DFT results

cubic Au₂Sn₃Pb (space group Pn-3m) | LDA (remark: without LO-TO splitting) | highest Γ-point phonon frequency: 146 cm-1
cubic Ti₃Ru (space group Fm-3m) | PBEsol | density of states within about 0.2 eV of the Fermi energy: 1.771 states/eV per atom | mean Fermi velocity ⟨v_F⟩: 3.099 10⁵ m/s | largest atomic spin magnetic moment: 0.000 Bohr magnetons | spin polarization near the Fermi level: -11.23 %
orthorhombic MgZn₂Te₃ (space group Imm2) | HSEsol | theoretical E_g^dir: 2.458 eV
orthorhombic HfZrTaO₆ (space group Cmmm) | PBEsol | density of states within about 0.4 eV of the Fermi energy: 0.504 states/eV per atom | energy relative to the ordered I4mm structure: 7.551 meV atom⁻¹
rhombohedral HfZr₇C₄O (space group R3m) | MS-PBEl | E_f: -1.09 eV atom⁻¹
cubic TaPt₃ (space group Pm-3m), (110)-plane biaxial strain: +2% | EAM (force field) | total energy per atom referenced to zero strain: 7.017 meV atom⁻¹ | average in-plane normal stress (+ tensile, − compressive): 3.449 GPa
monoclinic In₂PAs (space group Pm) | mBJ | conduction-band effective mass: 0.08 m_0
hexagonal CaMg₆La (space group P-6m2) | HSE06 | theoretical energy gap: 0.00 eV
orthorhombic NiS₂ (space group Pnnm) | PBEsol+DMFT | max. long-lived d moment (PM state): 0.443 Bohr magnetons | maximum short-time (τ = 0) d-shell moment: 1.123 Bohr magnetons | m*/m_band: 1.845
orthorhombic CuAg₅ (space group Cmmm), (001)-plane biaxial strain: +3% | r²SCAN | average volume per atom: 16.5 A^3/atom
Co5Ir (space group P4/mmm), -1% biaxial strain in the (001) plane | r²SCAN | density of states within about 0.2 eV of the Fermi energy: 0.833 states/eV per atom | spin polarization near the Fermi level: -58.49 % | largest atomic spin magnetic moment: 1.999 Bohr magnetons
TiBi2RuO6 (space group R3) | HSE06 | E_f: -1.58 eV atom⁻¹
tetragonal Lu₅Cu₄Al (space group P4/mmm) | r²SCAN | elastic modulus C33: 123.1 GPa | elastic modulus C44: 53.38 GPa | Poisson's ratio (Hill): 0.276 | polycrystalline longitudinal sound velocity: 3.781 km s⁻¹ | transverse elastic wave velocity in the polycrystal: 2.102 km s⁻¹ | Debye temperature Θ_D from the average sound velocity: 258.7 K
rhombohedral Mg₂Pb₃S₃Se₂ (space group R-3m) | WC | E_f: -0.84 eV atom⁻¹
trigonal BaPtBiO₆ (space group P-31m) | r²SCAN (remark: doubtful: the average over energy may be far from the value at the Fermi level itself, and can even change the other way) | density of states within about 0.4 eV of the Fermi energy: 0.321 states/eV per atom
tetragonal Sr₂Ag₃GaSn₄ (space group P-4m2) | LDA+SOC | theoretical energy gap: 0.00 eV
C6H16Al2Cl4N2 (space group P-1), +0.5% uniaxial strain along [010] | HSE06+BSE | exciton binding energy (lowest direct state): 1.713 eV | optical gap (lowest bright exciton): 5.814 eV | n(589 nm) with excitonic effects: 1.693
orthorhombic RuCo (space group Pmma), with the lattice vectors of RuIr | PBEsol | total magnetic moment per atom: 0.64 Bohr magnetons per atom
orthorhombic Sb₂O₅ (space group Pbam) | TM | average volume per atom: 12.3 A^3/atom [observed: Sb2O5 (C2/c): volume 11.37 Å³/atom (diffraction)]
triclinic FeS₆F₂ (space group P-1), AFM, alternating (010) planes | rev-vdW-DF2 | largest atomic spin magnetic moment: 3.501 Bohr magnetons | ΔE relative to the FM-initialized calculation: -0.96 meV per Fe atom
tetragonal Pb₃CdSe₄ (space group P4/mmm) | MACE-MPA-0 (machine-learned potential) | lowest zone-center optical phonon frequency (negative if imaginary): -50.65 cm-1
tetragonal Ca₂MgPd₄Ga₃ (space group P-4m2) | r²SCAN | E_f: -0.75 eV atom⁻¹
PuOs2Ge2 (space group I4/mmm) | MACE-MPA-0 (machine-learned potential) | E_f: -0.28 eV atom⁻¹
cubic Ni₃Sn (space group Fm-3m) | LDA | density of states within about 0.2 eV of the Fermi energy: 0.642 states/eV per atom | mean Fermi velocity ⟨v_F⟩: 5.013 10⁵ m/s